Simulation summary

DFT-r2SCAN gives cubic BeCoFeV (F-43m) a volume of 10.0 Å³ per atom.
r2SCAN+U gives orthorhombic VMgF4 (Cmmm) a volume of 11.7 Å³ per atom.
DFT-r2SCAN gives monoclinic CoHfH6 (C2/m) a volume of 6.7 Å³ per atom.
DFT-r2SCAN predicts that monoclinic TaLiS3 (C2/m) has a volume of 20.4 Å³ per atom.
DFT-PBEsol gives Heusler AlPt2Sc a volume of 15.8 Å³ per atom.
DFT-PBEsol predicts that orthorhombic CrTaB3 (Cmcm) has a volume of 8.8 Å³ per atom.
r2SCAN+rVV10 gives triclinic NbUO4Cl2 (P-1) a volume of 19.2 Å³ per atom.
r2SCAN+U gives orthorhombic FeLi2GeO4 (Pmn21) a volume of 10.9 Å³ per atom.
r2SCAN+rVV10 gives monoclinic AsCl7 (P21/m) a volume of 32.0 Å³ per atom.
DFT-r2SCAN gives triclinic WNaSbO6 (P1) a volume of 12.1 Å³ per atom.
DFT-HSE06 gives orthorhombic FeLi2O3 (Fdd2) a volume of 8.5 Å³ per atom.
DFT-r2SCAN gives orthorhombic IrNiY2 (Amm2) a volume of 20.8 Å³ per atom.
r2SCAN+rVV10 predicts that monoclinic CuBa2O2Br2 (P21/m) has a volume of 23.6 Å³ per atom.
r2SCAN+U+rVV10 gives triclinic Ti6Cd13LiCl38 (P1) a volume of 24.2 Å³ per atom.
DFT-PBEsol gives orthorhombic InAg2Li4 (Cmmm) a volume of 18.6 Å³ per atom.
DFT-r2SCAN predicts that Pa4Sb3 (I-43d) has a volume of 28.3 Å³ per atom.
DFT-r2SCAN predicts that hexagonal NiLiN (P-6m2) has a volume of 12.7 Å³ per atom.
r2SCAN+U predicts that trigonal TcVCl6 (P-31m) has a volume of 27.3 Å³ per atom.
r2SCAN+U predicts that orthorhombic VFe3O6 (Pna21) has a volume of 10.7 Å³ per atom.
DFT-r2SCAN gives tetragonal Ga8Mn5 (I4/mmm) a volume of 15.7 Å³ per atom.
DFT-r2SCAN predicts that orthorhombic TiBaN2 (Cmce) has a volume of 17.8 Å³ per atom.
In the lab, CuKTe (P63/mmc) shows a volume of 28.57 Å³/atom (diffraction). DFT-PBE predicts that orthorhombic CuKTe (Cmcm) has a volume of 34.8 Å³ per atom.
Experiment gives PbSeO3 (P21/m) a volume of 15.93 Å³/atom (diffraction). DFT-PBE predicts that orthorhombic PbSeO3 (Ama2) has a volume of 16.9 Å³ per atom.
DFT-PBE gives monoclinic Ni17Y2 (C2/m) a volume of 12.7 Å³ per atom.
r2SCAN+rVV10 predicts that CoCO2Br2 (I-42d) has a volume of 22.4 Å³ per atom.
DFT-r2SCAN predicts that Ruddlesden–Popper Ti3Eu2K2O10 has a volume of 12.9 Å³ per atom.
DFT-r2SCAN gives tetragonal Eu3CaCl4F4 (P4mm) a volume of 18.9 Å³ per atom.
DFT-PBE predicts that cubic Mo3Mg4O13 (P-43m) (no spin) has a volume of 30.5 Å³ per atom.
DFT-r2SCAN predicts that tetragonal Ni3Si (I4/mmm) has a volume of 10.4 Å³ per atom.
DFT-PBE predicts that tetragonal IrOs4Ta2TiB2 (P4/mbm) has a volume of 13.4 Å³ per atom.
DFT-PBE gives Hf6O9N2 (P1) a volume of 12.5 Å³ per atom.
r2SCAN+rVV10 gives RbNa2BO3 (Pmmn) a volume of 18.3 Å³ per atom.